Calculated properties

## MgSnN2 [P3m1], -3% biaxial strain in the (0001) plane
MACE-MPA-0+D3(BJ) (machine-learned potential) results
remark: without LO-TO splitting
highest Γ-point phonon frequency: 669 cm^-1

## triclinic Ag1 As1 Mn1 O4 [P-1]
PBE+U results
ΔEf: -1.6 eV per atom

## rhombohedral Cu1 F4 Ga1 [R-3m]
SevenNet-l3i5 (machine-learned potential) results
volume: 11 Å^3/atom

## TiIrSi2 [P21/m], +0.75% uniaxial strain along [001]
PBEsol results
maximum first-shell bond length around titanium: 2.656 angstrom
avg. transverse strain εT: -0.255 %

## trigonal Be3 Cd3 S1 Se5 [P3m1]
LAK results
remark: doubtful: it includes the strain energy of another functional's geometry
ΔEf: -0.7 eV per atom

## trigonal ordered Sc0.5Ga0.5N [P3m1], +2% biaxial strain in the (11-20) plane
LAK results
total energy per atom referenced to zero strain: 8.735 meV atom⁻¹
mean biaxial stress (tension positive): 5.345 GPa

## orthorhombic ordered Ta0.5Nb0.5P [Imm2]
MACE-MPA-0 (machine-learned potential) results
remark: without LO-TO splitting
highest Γ-point phonon frequency: 309 cm^-1

## Cs4BiNbI12 [R-3m]
PBE results
remark: doubtful
me*: 2.14 m0

## L10 NiFe [P4/mmm], +1% biaxial strain in the (001) plane
r2SCAN results
average DOS within approximately ±0.2 eV of the Fermi level: 0.596 states/eV per atom
average vF: 5.012 10⁵ m/s
DOS spin polarization near EF: -51.76 %
largest local spin magnetic moment μ_spin: 2.874 μB
lab value: unstrained Fe0.5Ni0.5 (alloy, Fm-3m): ordered moment = 2.54 μB (single crystal, for Fe, 300 K, disordered, neutron scattering)

## trigonal C1 Hf1 N2 Zr2 [P-3m1]
PET-OMat-S (machine-learned potential) results
volume: 12 Å^3/atom

## cubic Al1 Ir2 W1 [Fm-3m]
MACE-MPA-0 (machine-learned potential) results
remark: without LO-TO splitting
highest Γ-point phonon frequency: 242 cm^-1

## trigonal C2 Si1 Zr1 [P3m1], P3m1 order with 12% unlike pairs
MACE-MPA-0 (machine-learned potential) results
volume: 13 Å^3/atom

## HfGeO4 [P-4m2], on the lattice of HfZrO4
GW (G0W0@PBE) results
calculated bandgap energy: 0.9 eV

## SrSc2HfO6 [R32], at 12 GPa
PBEsol results
unit-cell parameter a: 5.526 angstrom
unit cell dimension c: 13.15 angstrom
volumetric mass density: 6.476 g/cm³
⟨dNN⟩: 2.012 angstrom
average Sc-site bond length (6 nearest neighbors): 2.037 angstrom

## orthorhombic Cu1 S3 Ta1 [Pnma]
PBE0 results
remark: doubtful: the step to a band edge, which was taken from another method's bands, may not hold here
calculated direct band gap: 1.844 eV
lab value: optical gap = 1.0 eV (roughly, at an unstated temperature, by diffuse reflectance, on a powder)

## orthorhombic Ge1 Pb3 Sn2 [Imm2]
r2SCAN results
volume: 36 Å^3/atom

## rhombohedral Al3 Ga1 In1 N5 [R3m]
LDA results
volume: 9 Å^3/atom

## orthorhombic O6 Sb2 W1 [Aea2]
r2SCAN+rVV10 results
remark: doubtful: it includes the strain energy of another functional's geometry
ΔEf: -1.9 eV per atom

## tetragonal K1 O6 Sc1 Ti2 [I-42m]
SevenNet-0 (machine-learned potential) results
remark: without LO-TO splitting
highest Γ-point phonon frequency: 756 cm^-1

## cubic perovskite SrRuO3, at 2.5 GPa
PBEsol results
net magnetic moment μ: 0.3 μ_B/atom
lab value: SrRuO3 (orthorhombic perovskite, Pnma) at ambient pressure: saturation moment per atom = 0.32 μB (single crystal, magnetization)

## Cd4Pb2SeS5 [P3m1]
HSE06@PBE results
calculated bandgap energy: 1.5 eV

## trigonal Co1 Te2 Zn1 [P-3m1], +1.5% uniaxial strain along [11-20]
PBEsol results
avg. transverse strain εT: -0.548 %

## monoclinic Cd1 O7 Si2 Sn1 [C2], -1.5% biaxial strain in the (001) plane
MACE-MPA-0 (machine-learned potential) results
volume: 12 Å^3/atom

## cubic ordered ZnTe0.25Se0.75 [P-43m]
Stillinger-Weber (force field) results
G_VRH: 32.85 GPa
modulus of elasticity (Hill average): 85.56 GPa
elastic stiffness c11: 106.4 GPa
elastic stiffness c12: 55.09 GPa
elastic stiffness c44: 38.77 GPa
Poisson's ratio from the Hill-averaged bulk and shear moduli: 0.302